DFT results

crystal, symmetry, system, method, remark, result, lab value
CCl3F3Ge, C2/m, +3% uniaxial strain along [100], DD-r²SCANH, -, computed minimum vertical band gap 9.389 eV, -
Cd3Hg2Se5, Imm2, -, r²SCAN, -, E_f -0.54 eV atom⁻¹, -
TaNb4Ru5, P2/m, -, PET-OMat-S (machine-learned potential), -, E_f -0.24 eV atom⁻¹, -
PdNb2S6, C2/m, -1% uniaxial strain along [010], rVV10, -, V/N 19.8 Å³/atom, -
RuNiCu, Imm2, +0.8% uniaxial strain along [010], TPSS, -, N(E) within ~0.2 eV of E_F 1.487 states/eV per atom; Fermi-surface average of v_F 2.055 10⁵ m/s, -
Sr5N2Se2, C2/m, +1.5% biaxial strain in the (001) plane, HSE06, -, electron effective mass 0.27 mₑ, -
Fe3PdNi12, P4/mmm, -, EAM (force field), -, elastic constant C44 109.6 GPa; Voigt-Reuss-Hill Poisson ratio ν_VRH 0.314; polycrystalline longitudinal sound velocity 5.273 km/s; transverse sound velocity v_t of the polycrystalline aggregate 2.747 km/s; elastic-constant Debye temperature T_D 407.5 K, -
Ca8BiSbTe4Br2, C222, -, CAM-B3LYP, -, computed minimum vertical band gap 3.736 eV, -
W2NiAl3, R-3m, -, LDA, -, N(E) within ~0.2 eV of E_F 0.426 states/eV per atom, -
Ga2AlPAs2, Imm2, -2% biaxial strain in the (010) plane, SevenNet-0 (machine-learned potential), -, V/N 22.1 Å³/atom, -
SrSbS4, P-1, -, PBEsol, -, computed minimum vertical band gap 0.809 eV, -
CoNi2Al3, P-3m1, -, AM05, -, V/N 11.6 Å³/atom, -
In2SeS, R3m, -, rev-vdW-DF2, -, lowest ω_opt(Γ) (< 0 if imaginary) 40.79 cm⁻¹, -
Cr6InP, Pm-3, on the lattice of Cr6AlP, PBEsol, -, N(E) within ~0.2 eV of E_F 0.709 states/eV per atom; Hill shear modulus 139.4 GPa; VRH Young's modulus 363.1 GPa; elastic constant C11 518.6 GPa; elastic constant C12 201.0 GPa; elastic constant C44 127.7 GPa, -
Ta3Ru3Cu4, P3m1, -, MACE-MPA-0 (machine-learned potential), -, bulk modulus 169 GPa, -
C3H12GaN, R3m, at 2 GPa, PET-MAD-S 1.6+D3(BJ) (machine-learned potential), -, V/N 8.1 Å³/atom, "C3H12GaN (R3m) at ambient pressure: volume 9.78 Å³/atom (150 K, diffraction)"
Ir5Pd, P4/mmm, on the lattice of Pt5Pd, r²SCAN, -, bulk modulus 234 GPa, -
Cu2Se (dicopper selenide), P-3m1, -, PBEsol, -, N(E) within ~0.2 eV of E_F 0.457 states/eV per atom; elastic constant C11 152.1 GPa; elastic constant C12 88.24 GPa; elastic constant C13 79.30 GPa; elastic constant C33 109.0 GPa; elastic constant C44 10.18 GPa, -
Ba2CuAuAs2, C2/m, -, mBEEF, -, N(E) within ~0.4 eV of E_F 0.130 states/eV per atom, -
Ag9Li, Pmmm, -, r²SCAN, -, V/N 17.1 Å³/atom, -
Hf3TiIr6, Amm2, -, PBEsol, -, computed band gap 0.00 eV, -
LaY2ScP4, Imma, -2.25% biaxial strain in the (001) plane, PBEsol, -, V/N 21.6 Å³/atom, -
NbCoSi, Imma, -, MACE-MPA-0 (machine-learned potential), -, lowest ω_opt(Γ) (< 0 if imaginary) 148.1 cm⁻¹, -
PdPtZnTe6, P312, -, PBEsol, -, ρ 8.584 g/cc; average nearest-neighbor distance 2.698 angstrom; unit-cell parameter a 7.009 angstrom; cell parameter along the c axis 5.148 angstrom; average Zn-site bond length (6 nearest neighbors) 2.767 angstrom, -
CoCuInSb, P2/m, +1.6% uniaxial strain along [010], MACE-MPA-0 (machine-learned potential), -, "E_strain 1.094 meV per atom; σ (uniaxial, tension positive) 1.223 GPa", -
In4GaP5, R-3m, on the lattice of In4GaAs5, r²SCAN, -, average nearest-neighbor distance 2.790 angstrom; average P-site bond length (6 nearest neighbors) 2.809 angstrom, -
FeCo9Pt2, P3m1, -, PET-OMat-S (machine-learned potential), -, bulk modulus 166 GPa, -
MnMoP2, P6_3/mmc, -, WC, -, N(E) within ~0.2 eV of E_F 0.492 states/eV per atom; near-E_F spin polarization -16.04 %; max. atomic spin moment m_s 1.493 Bohr magnetons, -
alpha-molybdic anhydride, -, "+2.4% biaxial strain in the (010) plane, other dimensions held", rev-vdW-DF2, -, E_strain 3.644 meV per atom; average in-plane stress (tensile positive) 2.132 GPa, -
Tl2FeSe2, Ibam, -, LDA, not the ground state, max. atomic spin moment m_s 2.927 Bohr magnetons, -
Zn2GeSiAs4, I-42m, -, LAK, -, computed band gap 0.33 eV, -
Li3ClI2, Imm2, -, LDA, -, m_h* (harmonic average over directions) 1.055 mₑ, -